Computed values

With r2SCAN meta-GGA, we obtain for VZrN2 [#156] a cell parameter a of 3.129 Å, a unit cell dimension c of 14.73 Å, a volumetric mass density of 6.786 g cm⁻³, a mean nearest-neighbour distance of 2.159 Å, a minimum first-shell distance around Zr of 2.217 Å and a d_max from Zr to its first coordination shell of 2.259 Å. With r2SCAN meta-GGA, we obtain for AlCr3 [#223] a cell parameter a of 4.551 Å, a volumetric mass density of 6.445 g cm⁻³ and a mean nearest-neighbour distance of 2.343 Å. Calculations on BClBrI [P21/m] (+0.5% biaxial strain in the (010) plane) with HSE06+D3 yield a cell parameter a of 6.749 Å, a unit cell dimension b of 7.344 Å, a unit cell dimension c of 6.785 Å, a volumetric mass density of 2.842 g cm⁻³, a mean nearest-neighbour distance of 1.867 Å and a minimum first-shell distance around Cl of 1.728 Å. With r2SCAN meta-GGA, we obtain for zinc oxide [#156] (-1.2% strain applied along the [11-20] axis) a cell parameter a of 3.237 Å, a unit cell dimension c of 13.18 Å, a volumetric mass density of 5.706 g cm⁻³, a mean nearest-neighbour distance of 1.973 Å, a minimum first-shell distance around O of 1.972 Å and a d_max from O to its first coordination shell of 1.976 Å. Measurements on unstrained ZnO (P63mc) find a density of 5.66 g/cm³ (300 K). Calculations on ordered Sn0.1Si0.4Ge0.5 [#44] with r2SCAN meta-GGA yield a cell parameter a of 4.005 Å, a unit cell dimension b of 4.005 Å, a unit cell dimension c of 28.32 Å, a volumetric mass density of 4.344 g cm⁻³, a mean nearest-neighbour distance of 2.431 Å and a minimum first-shell distance around Sn of 2.551 Å. Calculations on V2TaHfC4 [#12] (+4.5% strain applied along the [100] axis) with r2SCAN meta-GGA yield a cell parameter a of 10.62 Å, a unit cell dimension b of 3.060 Å, a unit cell dimension c of 5.325 Å, a volumetric mass density of 9.947 g cm⁻³, a mean nearest-neighbour distance of 2.148 Å and a minimum first-shell distance around Hf of 2.250 Å. Calculations on LaZrAgN [Cmcm] (+2% biaxial strain in the (100) plane) with r2SCAN meta-GGA yield a cell parameter a of 3.463 Å, a unit cell dimension b of 20.05 Å, a unit cell dimension c of 4.643 Å, a volumetric mass density of 7.254 g cm⁻³, a mean nearest-neighbour distance of 2.510 Å and a minimum first-shell distance around Zr of 2.254 Å. Calculations on Sn2CoNiSr [#129] with r2SCAN meta-GGA yield a cell parameter a of 4.527 Å, a unit cell dimension c of 10.06 Å, a volumetric mass density of 7.126 g cm⁻³, a mean nearest-neighbour distance of 2.714 Å, a minimum first-shell distance around Ni of 2.568 Å and a d_max from Ni to its first coordination shell of 2.568 Å. Calculations on Al8Ru2Ni3Rh3 [#123] ((001) in-plane biaxial strain of +1%) with r2SCAN meta-GGA yield a cell parameter a of 4.180 Å, a unit cell dimension c of 11.77 Å, a volumetric mass density of 7.289 g cm⁻³, a mean nearest-neighbour distance of 2.551 Å, a minimum first-shell distance around Ni of 2.545 Å and a d_max from Ni to its first coordination shell of 2.551 Å. Calculations on C18H4Cl4N4S4 [#2] with HSE06+D3 yield a cell parameter a of 6.186 Å, a unit cell dimension b of 7.922 Å, a unit cell dimension c of 10.33 Å, a volumetric mass density of 1.877 g cm⁻³, a mean nearest-neighbour distance of 1.365 Å and a minimum first-shell distance around Cl of 1.704 Å. In the lab, C18H4Cl4N4S4 (P-1) shows a = 6.1, b = 7.63, c = 10.25 Å (single crystal, single-crystal X-ray diffraction, on the paper's own axes). With r2SCAN meta-GGA, we obtain for Ba2IrO6 [Fm-3m] a cell parameter a of 8.171 Å, a volumetric mass density of 6.853 g cm⁻³ and a mean nearest-neighbour distance of 2.094 Å. With r2SCAN meta-GGA, we obtain for Ba5Hf4O13 [I4/mmm] a cell parameter a of 4.162 Å, a unit cell dimension c of 38.43 Å, a volumetric mass density of 8.025 g cm⁻³, a mean nearest-neighbour distance of 2.248 Å, a minimum first-shell distance around Hf of 2.069 Å and a d_max from Hf to its first coordination shell of 2.107 Å. With r2SCAN meta-GGA, we obtain for Pt7Ag [#166] (at 7.5 gigapascals) a cell parameter a of 2.754 Å, a unit cell dimension c of 55.11 Å, a volumetric mass density of 20.28 g cm⁻³, a mean nearest-neighbour distance of 2.754 Å, a minimum first-shell distance around Pt of 2.754 Å and a d_max from Pt to its first coordination shell of 2.830 Å. With r2SCAN meta-GGA, we obtain for CoHfGe [#62] ((001) in-plane biaxial strain of -2.4%) a cell parameter a of 6.290 Å, a unit cell dimension b of 3.793 Å, a unit cell dimension c of 7.294 Å, a volumetric mass density of 11.83 g cm⁻³, a mean nearest-neighbour distance of 2.471 Å and a minimum first-shell distance around Co of 2.353 Å. With HSE06+D3, we obtain for C14H18Au2Cl4N2 [#12] a cell parameter a of 17.63 Å, a unit cell dimension b of 6.796 Å, a unit cell dimension c of 8.139 Å, a volumetric mass density of 2.719 g cm⁻³, a mean nearest-neighbour distance of 1.300 Å and an angle β between the conventional lattice vectors a and c of 110.0 °. When it is measured, a = 17.773, b = 6.84, c = 8.373 Å (single crystal, 298 K, single-crystal X-ray diffraction, on the paper's own axes). With DFT (PBEsol), we obtain for matlockite-type BaFBr a cell parameter a of 4.471 Å, a unit cell dimension c of 7.406 Å, a volumetric mass density of 5.298 g cm⁻³ and a mean nearest-neighbour distance of 2.893 Å. When it is measured, a = 4.503, c = 7.435 Å (PbFCl type) and the density is 4.96 g/cm³ (291 K). Calculations on TaTiVGe3 [#44] (at 5 gigapascals) with r2SCAN meta-GGA yield a cell parameter a of 3.601 Å, a unit cell dimension b of 5.091 Å, a unit cell dimension c of 10.72 Å, a volumetric mass density of 8.412 g cm⁻³, a mean nearest-neighbour distance of 2.509 Å and a minimum first-shell distance around Ge of 2.462 Å. Calculations on Cu2SiTe3 [#44] with r2SCAN meta-GGA yield a cell parameter a of 4.230 Å, a unit cell dimension b of 12.50 Å, a unit cell dimension c of 5.906 Å, a volumetric mass density of 5.720 g cm⁻³ and a mean nearest-neighbour distance of 2.538 Å. Measurements on Cu2SiTe3 (cubic) find a density of 5.47 g/cm³ (possibly tetragonal). Calculations on perfluoronaphthalene (C10F8) (+2.4% strain applied along the [010] axis) with rVV10 yield a cell parameter a of 8.994 Å, a unit cell dimension b of 6.196 Å, a unit cell dimension c of 8.586 Å, a volumetric mass density of 2.091 g cm⁻³, a mean nearest-neighbour distance of 1.358 Å and a minimum first-shell distance around C of 1.344 Å. With HSE06+D3, we obtain for InSH [#6] a cell parameter a of 3.869 Å, a unit cell dimension b of 10.46 Å, a unit cell dimension c of 3.869 Å, a volumetric mass density of 3.621 g cm⁻³, a mean nearest-neighbour distance of 1.925 Å and an angle β between the conventional lattice vectors a and c of 120.0 °. Calculations on TiAl3-type Pt3V with r2SCAN meta-GGA yield a cell parameter a of 3.861 Å, a unit cell dimension c of 7.905 Å, a volumetric mass density of 17.93 g cm⁻³ and a mean nearest-neighbour distance of 2.730 Å. In the lab, Pt3V (I4/mmm) shows a = 3.861, c = 7.824 Å (diffraction). Calculations on NbFeLaBaO6 [#82] with r2SCAN meta-GGA yield a cell parameter a of 5.657 Å, a unit cell dimension c of 8.192 Å, a volumetric mass density of 6.600 g cm⁻³ and a mean nearest-neighbour distance of 2.131 Å. With r²SCAN+rVV10, we obtain for TaMo2VSe8 [#156] (-0.75% strain applied along the [11-20] axis) a cell parameter a of 3.356 Å, a unit cell dimension c of 26.04 Å, a volumetric mass density of 6.937 g cm⁻³, a mean nearest-neighbour distance of 2.536 Å, a minimum first-shell distance around Mo of 2.536 Å and a d_max from Mo to its first coordination shell of 2.544 Å. Calculations on SnHf2S5Se [#156] ((0001) in-plane biaxial strain of +3%) with HSE06+D3 yield a cell parameter a of 3.756 Å, a unit cell dimension c of 18.01 Å, a volumetric mass density of 5.394 g cm⁻³, a mean nearest-neighbour distance of 2.581 Å, a minimum first-shell distance around Se of 2.677 Å and a d_max from Se to its first coordination shell of 2.677 Å. Calculations on Cu4Zn3 [Immm] (at 5 GPa) with r2SCAN meta-GGA yield a cell parameter a of 2.622 Å, a unit cell dimension b of 3.476 Å, a unit cell dimension c of 18.27 Å, a volumetric mass density of 8.985 g cm⁻³, a mean nearest-neighbour distance of 2.528 Å and a minimum first-shell distance around Zn of 2.517 Å. Calculations on CoTi6S2 [#189] with r2SCAN meta-GGA yield a cell parameter a of 6.730 Å, a unit cell dimension c of 3.302 Å, a volumetric mass density of 5.260 g cm⁻³ and a mean nearest-neighbour distance of 2.492 Å. With r2SCAN meta-GGA, we obtain for Ni4YB [#191] ((0001) in-plane biaxial strain of +0.5%) a cell parameter a of 4.975 Å, a unit cell dimension c of 6.857 Å, a volumetric mass density of 7.558 g cm⁻³, a mean nearest-neighbour distance of 2.238 Å, a minimum first-shell distance around B of 2.023 Å and a d_max from B to its first coordination shell of 2.023 Å. Calculations on Ti2TaC2 [#194] with DFT (PBEsol) yield a cell parameter a of 3.087 Å, a unit cell dimension c of 15.13 Å, a volumetric mass density of 7.998 g cm⁻³ and a mean nearest-neighbour distance of 2.101 Å. With DFT (PBEsol), we obtain for Al2CuCoIr2Ti2 [#115] (parallel spins) a cell parameter a of 4.235 Å, a unit cell dimension c of 6.007 Å, a volumetric mass density of 10.12 g cm⁻³ and a mean nearest-neighbour distance of 2.588 Å. With rev-vdW-DF2, we obtain for zirconium molybdate [#164] (+1% strain applied along the [11-20] axis) a cell parameter a of 5.822 Å, a unit cell dimension c of 5.648 Å, a volumetric mass density of 4.052 g cm⁻³, a mean nearest-neighbour distance of 1.796 Å, a minimum first-shell distance around Mo of 1.719 Å and a d_max from Mo to its first coordination shell of 1.802 Å. As measured, unstrained ZrMo2O8 (phase not stated) has a density of 3.9 g/cm³. With r²SCAN+D3(BJ), we obtain for ordered NiSe1.5S0.5 [#12] ((010) in-plane biaxial strain of +1.5%) a cell parameter a of 11.68 Å, a unit cell dimension b of 3.469 Å, a unit cell dimension c of 11.61 Å, a volumetric mass density of 6.091 g cm⁻³, a mean nearest-neighbour distance of 2.336 Å and a minimum first-shell distance around Ni of 2.256 Å. Calculations on Mg2Cd2TeSe3 [P1] with HSE06 hybrid DFT yield a cell parameter a of 6.161 Å, a unit cell dimension b of 6.162 Å, a unit cell dimension c of 7.536 Å, a volumetric mass density of 4.531 g cm⁻³ and a mean nearest-neighbour distance of 2.626 Å.